| Crystal | Symmetry | System | measured | Theory | Remark | Result |
|---|---|---|---|---|---|---|
| B3Be2KO7 | No. 15 | T = 600 K | - | r2SCAN | - | lattice contribution to the thermal conductivity 2.8 W/m-K; monoisotopic lattice thermal conductivity 2.9 W/m-K; lattice thermal conductivity at a grain size of 100 nm 2.6 W/m-K; lattice thermal diffusivity 0.90 mm²/s; heat-capacity-weighted anharmonic linewidth (% of frequency) 3.3 |
| 2H-WS2 | P63/mmc | holes | - | r2SCAN + SOC | The undoped crystal's own electrons and holes change the coefficient by 10 μV/K or more up to 10¹⁸ per cm³ at 900 K, and the second set's often at heavier doping and lower temperature too. Those values hang on the gap, and on giving electrons and holes the same relaxation time. r2SCAN usually makes a gap too narrow. HSE06 gives these bands a gap of 1.60 eV | maximum S²σ/τ at 900 K for abs(S) ≥ 100 μV/K 23 ×10¹⁰ W/(m K² s) |
| I-42d ZnGeAs2(100) covered by F-43m GaAs(100), coincidence cell 2 | - | - | - | r2SCAN+rVV10 with HSE06 band edges | not checked against measurements | VBM of the film relative to the substrate -0.12 eV; CBM of the film relative to the substrate 0.16 eV |
| CdCuGaS3 | No. 8 | Mg_{Ga} defect | - | HSE06 | - | (−/0) thermodynamic transition level above the valence band edge 0.13 eV; (−/0) thermodynamic transition level below the conduction band edge 1.28 eV |
| anatase titania | - | Si_{i} defect | - | DD-RSH-CAM | - | ZPL position for hole capture by a center of charge +3 4.39 eV; classical energy barrier for hole capture by multiphonon emission at charge +3 1.91 eV; photoluminescence peak energy for radiative recombination of a valence-band hole with the defect in charge state +3 3.12 eV |
| NiO8V3 | No. 1 | - | - | r2SCAN+U | - | rms displacement of Ni along the a axis at 298 K 0.064 Å; r.m.s. amplitude of vibration of nickel parallel to the b axis at 298 K 0.068 Å; rms thermal displacement of Ni atoms parallel to c at 298 K 0.067 Å; rms displacement of V along the a axis at 298 K 0.070 Å; r.m.s. amplitude of vibration of vanadium parallel to the b axis at 298 K 0.063 Å; rms thermal displacement of V atoms parallel to c at 298 K 0.066 Å |
| 4H-aluminum nitride | No. 186 | - | - | r2SCAN | signs depend on the cell's orientation | Pockels coefficient r13 0.53 pm/V; Pockels coefficient r51 0.42 pm/V |
| Au2Ca6Ga | No. 69 | - | - | r2SCAN | - | principal EFG component Vzz at the Au site -4.85 ×10²¹ V/m²; (Vxx − Vyy)/Vzz at the Au site 0.07; magnitude of the Au quadrupole coupling constant 64.2 MHz; max. NQR freq. (Au) 32.1 MHz |
| FeHgO3 | No. 11 | - | - | r2SCAN+U+rVV10 | - | principal EFG component Vzz at the Hg site 32.8 ×10²¹ V/m²; (Vxx − Vyy)/Vzz at the Hg site 0.35; magnitude of the Hg quadrupole coupling constant 307 MHz; max. NQR freq. (Hg) 157 MHz |
| BaCoF4 | I4/mcm | - | BaCoF4 (phase not stated): ordered moment = 3.4 μB (for Co, 4.7 K, neutron diffraction) | HSE06 | - | max abs(m) in Co atomic spheres 2.60 μ_B |
| a-Ti0.9Mg0.1O1.9 on 4H-SiC | - | - | - | r2SCAN | a learned potential made the glass | ρ (insulator) 3.285 g/cc; insulator ε∞ 4.474 |
| VNiGe | Pnma | - | - | r2SCAN + SOC | - | MAE per unit volume 0.027 MJ/m³; MAE 0.0067 meV per magnetic atom |
| AuO8P2Pa | No. 12 | gold-197 Mössbauer spectra | - | r2SCAN | - | quadrupolar splitting for Au -3.58 mm/s; principal EFG component Vzz at the Au site -33.2 ×10²¹ V/m²; (Vxx − Vyy)/Vzz at the Au site 0.30 |
| Sb2SiV4 | No. 140 | - | - | r2SCAN | The state that began with all its spins parallel has lost its moments, and lies 89 meV per spin above this order in r2SCAN, which is far less than parallel spins do in the model. So its spins don't follow the model, and none of these values can be relied on | lowest magnon velocity 49 km/s |
| Yb contact to InAlP2(001) | - | - | - | r2SCAN | - | γ_int -2.72 J m-2 |
| Rb3AuO (rubidium auride oxide) | No. 194 | - | - | r2SCAN+rVV10 | - | magnitude of the Au quadrupole coupling constant 27.5 MHz; max. NQR freq. (Au) 13.7 MHz |
| Ba2Cs3NpS6 | No. 12 | - | - | r2SCAN+rVV10 shifted to the HSE06 gap | - | absorption coefficient at 589 nm from direct transitions 0.56 per μm; ideal solar cell efficiency for a 0.5 μm thick absorber with direct absorption only 12.9 % |
| Ruddlesden-Popper strontium orthotitanate | - | Nb_{Ti} defect, in the growth environment that most promotes this defect | - | r2SCAN with HSE06 band edges | further charges may be stable; Its formation energy is below zero at every Fermi level, so either the crystal takes up this defect in bulk, or a competing phase that would limit it isn't listed | formation energy ΔEf with the Fermi level at the center of the bandgap -1.86 eV |
| GeOSr3 | No. 62 | holes in the valence band | - | HSE06 + SOC | - | Seebeck coefficient at 300 K and a carrier concentration of 1e+21 cm⁻³ 28 μV/K |
| P63/mmc Hf(0001)/F-43m InAs(111)A stack | - | - | - | r2SCAN+rVV10 with HSE06 band edges | this method failed a lab check: a barrier's change between two metals on one substrate | Schottky barrier to the conduction band 0.14 eV; Schottky barrier to the valence band 0.13 eV |
| Fe4IrRh | No. 12 | iridium-193 Mössbauer spectra | - | r2SCAN | - | quadrupolar splitting for Ir 0.31 mm/s; principal EFG component Vzz at the Ir site 1.94 ×10²¹ V/m²; (Vxx − Vyy)/Vzz at the Ir site 0.47 |
| Br2F2Os | No. 65 | - | - | r2SCAN + SOC | - | MAE per unit volume 2.53 MJ/m³; MAE 1.6 meV per magnetic atom |
| Bi2Ge3S6 | No. 160 | - | - | HSE06 + SOC | - | conductivity-to-relaxation-time ratio (undoped, c direction, 300 K) 7.9 ×10¹⁸ per Ω m s; conductivity-to-relaxation-time ratio (undoped, c direction, 600 K) 7.9 ×10¹⁸ per Ω m s; conductivity-to-relaxation-time ratio (undoped, c direction, 900 K) 8.2 ×10¹⁸ per Ω m s |
| C12H12B2F4N4O | No. 4 | - | - | r2SCAN+rVV10 shifted to the HSE06 gap | - | Abbe number (νd) 5.2 |
| Cd2CuGaS4 | No. 8 | - | - | r2SCAN | - | rms displacement of Ga along the a axis at 298 K 0.099 Å; r.m.s. amplitude of vibration of gallium parallel to the b axis at 298 K 0.103 Å; rms thermal displacement of Ga atoms parallel to c at 298 K 0.104 Å; rms displacement of S along the a axis at 298 K 0.106 Å; r.m.s. amplitude of vibration of sulfur parallel to the b axis at 298 K 0.111 Å; rms thermal displacement of S atoms parallel to c at 298 K 0.113 Å |
| Ir2Y2Zr3 | No. 12 | iridium-193 Mössbauer spectra | - | r2SCAN | - | quadrupolar splitting for Ir -4.31 mm/s; principal EFG component Vzz at the Ir site -26.0 ×10²¹ V/m²; (Vxx − Vyy)/Vzz at the Ir site 0.68 |
| Ba2FInO3 | No. 129 | Ba_{In} defect, in the growth environment that most promotes this defect | - | r2SCAN with HSE06 band edges | further charges may be stable | defect formation energy ΔHD,q (q = 0, EF = EV) 2.40 eV; defect formation energy ΔHD,q (q = -1, EF = EV) 3.39 eV |
| Fe(CF3SO3)2·6H2O | P-1 | - | - | r2SCAN+U+rVV10 | - | local magnetic moment on Fe 3.51 μ_B |
| CeK2O8P2 | No. 141 | based on the r2SCAN crystal structure | CeK2O8P2 (P21/c): band gap = 2.46 eV (optical absorption) | G₀W₀@PBE | - | calculated smallest direct gap 3.90 eV |
| CoCuS4Zr | No. 74 | conduction-band electrons | - | HSE06 + SOC | - | Seebeck coefficient at 900 K and a carrier concentration of 1e+18 cm⁻³ -448 μV/K; Seebeck coefficient at 900 K and a carrier concentration of 1e+19 cm⁻³ -458 μV/K; Seebeck coefficient at 900 K and a carrier concentration of 1e+20 cm⁻³ -280 μV/K; Seebeck coefficient at 900 K and a carrier concentration of 1e+21 cm⁻³ -135 μV/K |
| B2Ir5Sc2Ta | No. 127 | - | - | r2SCAN | - | principal EFG component Vzz at the B site -0.36 ×10²¹ V/m²; magnitude of the B quadrupole coupling constant 0.354 MHz; max. NQR freq. (B) 0.178 MHz |
| rhombohedral LaAlO3 | R-3c | Sr on La's site next to Sr on La's site | - | HSE06 | the host may rearrange around Sr_La–Sr_La(+1) | pair binding energy (energy cost of separating the pair) for Sr_{La}^{×} + Sr_{La}^{•} ⇌ (Sr_{La}-Sr_{La})^{•} 0.30 eV |